ThAsTe (space group P4/nmm) | r²SCAN+rVV10 | principal component of the electric field gradient at the thorium site -6.29 ×10²¹ V/m² | asymmetry parameter η of the Th EFG tensor 0.00 | unsigned quadrupole coupling constant (QCC) of Th 473 MHz | Th NQR frequency ν_NQR (highest line) 142 MHz | principal component of the electric field gradient at the arsenic site -19.5 ×10²¹ V/m² | asymmetry parameter η of the As EFG tensor 0.00
KTlRhF6 (space group P312) | r²SCAN | formation energy relative to the convex hull 66 meV atom⁻¹ | cohesion energy 3.65 eV per atom | calculated density 4.65 g/cm^3 | formation energy per atom including spin-orbit coupling -2.116 eV per atom
KSrInCl6 (space group P-31c) | r²SCAN+rVV10 shifted to the HSE06 gap | static index of refraction (electronic only) 1.66 | ion-clamped dielectric constant 2.74 | n(589 nm) 1.68 | double refraction at long wavelengths 0.017 | refractive-index anisotropy at 589 nm 0.018 | Abbe's number 41
Li2AuTl (space group F-43m) | r²SCAN | volume 17.8 Å^3/atom [experiment: volume = 17.56 Å³/atom (diffraction)]
Pd12Pt6Sn (space group R-3) | r²SCAN | Fermi-level DOS projected onto Pd 4d orbitals (per eV per Pd atom) 1.22 | Fermi-level DOS projected onto Pt 5d orbitals (per eV per Pt atom) 1.76 | Fermi-level DOS projected onto Sn 5s orbitals (per eV per Sn atom) 0.084 | Fermi-level DOS projected onto Sn 5p orbitals (per eV per Sn atom) 0.19
Cu3NiBr8 (space group C2/m) | r²SCAN+U+rVV10 | effective mass of electrons 5.90 m0
Sr2CuAg (space group Amm2) | r²SCAN | mean Sr Bader volume 23.7 Å^3 | mean Cu Bader volume 34.1 Å^3 | mean Ag Bader volume 38.5 Å^3
ScPt2Ga (space group P6_3/mmc) | r²SCAN | unsigned quadrupole coupling constant (QCC) of Ga 37.6 MHz | Ga NQR frequency ν_NQR (highest line) 18.8 MHz